At the r²SCAN level, O-site N in ordered Hf0.5Zr0.5O2 in I41/a (12.5% N substitution) shows a computed largest eigenvalue gap in the neighborhood of the Fermi level of 1.304 eV and a computed ε(lowest unoccupied) − ε(highest occupied) of 1.304 eV. According to r²SCAN, In-site Cd (next to 1 As and 3 P) in ordered InAs0.5P0.5 in P3m1 (1 in every 18 substituted) has a computed largest eigenvalue gap in the neighborhood of the Fermi level of 0.562 eV and a computed ε(lowest unoccupied) − ε(highest occupied) of 0.000 eV. In the lab, undoped Si3N4 (amorphous) shows a band gap of 5.0 eV (stoichiometric). At the GFN1-xTB (tight binding) level, neutral interstitial Li in β-Si3N4 (42 atoms per supercell) shows a computed largest eigenvalue gap in the neighborhood of the Fermi level of 3.685 eV and a computed ε(lowest unoccupied) − ε(highest occupied) of 0.000 eV. According to revPBE+D3(BJ), Si-site P (site 1 of 5) in SnSi5C6 in P3m1 (1 in every 15 substituted) has a computed largest eigenvalue gap in the neighborhood of the Fermi level of 1.135 eV and a computed ε(lowest unoccupied) − ε(highest occupied) of 0.000 eV. According to PBEsol, LaAgZnAs2 in P3m1 has a computed largest eigenvalue gap in the neighborhood of the Fermi level of 0.260 eV and a computed ε(lowest unoccupied) − ε(highest occupied) of 0.260 eV. At the r²SCAN+D3(BJ)-ATM level, Li4Cd2SiGeO8 in Pm shows a computed largest eigenvalue gap in the neighborhood of the Fermi level of 3.281 eV and a computed ε(lowest unoccupied) − ε(highest occupied) of 3.281 eV. In experiments on KI (Fm-3m), the band gap is 6.2 eV (B1 (NaCl-type)). At the PBE0@PBE level, NaCl-type KI shows a computed largest eigenvalue gap in the neighborhood of the Fermi level of 5.540 eV and a computed ε(lowest unoccupied) − ε(highest occupied) of 5.540 eV. According to r²SCAN, P-site Nb in LiPF6 in R-3 (1 in every 4 substituted) has a computed largest eigenvalue gap in the neighborhood of the Fermi level of 5.464 eV and a computed ε(lowest unoccupied) − ε(highest occupied) of 5.464 eV. According to PBE+D2, neutral interstitial O in ordered Mg3Sb0.5As1.5 in Cm (30 atoms per supercell) has a computed largest eigenvalue gap in the neighborhood of the Fermi level of 0.647 eV and a computed ε(lowest unoccupied) − ε(highest occupied) of 0.647 eV. At the HSE06 level, Ge2SiN4 in I-42d shows a computed largest eigenvalue gap in the neighborhood of the Fermi level of 4.220 eV and a computed ε(lowest unoccupied) − ε(highest occupied) of 4.220 eV. In experiments on PbTe (Fm-3m), the band gap is 0.29 eV (bulk). At the PBE level, B1 PbTe shows a computed largest eigenvalue gap in the neighborhood of the Fermi level of 0.712 eV and a computed ε(lowest unoccupied) − ε(highest occupied) of 0.712 eV. According to PBE0, neutral interstitial Ar in Cd2SnS3 in P-3m1 (24 atoms per supercell) has a computed largest eigenvalue gap in the neighborhood of the Fermi level of 1.521 eV and a computed ε(lowest unoccupied) − ε(highest occupied) of 1.521 eV. At the rev-vdW-DF2 level, HAlO2 in Cmc21 shows a computed largest eigenvalue gap in the neighborhood of the Fermi level of 5.331 eV and a computed ε(lowest unoccupied) − ε(highest occupied) of 5.331 eV. When undoped CdSe (zincblende, F-43m) is measured, the band gap is 1.7 eV (300 K). At the PBEsol level, neutral interstitial H in zincblende CdSe (32 atoms per supercell) shows a computed largest eigenvalue gap in the neighborhood of the Fermi level of 0.472 eV and a computed ε(lowest unoccupied) − ε(highest occupied) of 0.000 eV. In experiments on undoped AgCl (rock-salt, Fm-3m), the band gap is 3.2 eV (300 K, indirect). According to GFN1-xTB (tight binding), Mg substituting for Ag in rock-salt AgCl in Fm-3m (12.5% Mg) has a computed largest eigenvalue gap in the neighborhood of the Fermi level of 1.800 eV and a computed ε(lowest unoccupied) − ε(highest occupied) of 0.000 eV. Experimentally, LiCl (Fm-3m) has a band gap of 9.4 eV. According to HSE06, B1 LiCl has a computed largest eigenvalue gap in the neighborhood of the Fermi level of 7.942 eV and a computed ε(lowest unoccupied) − ε(highest occupied) of 7.942 eV.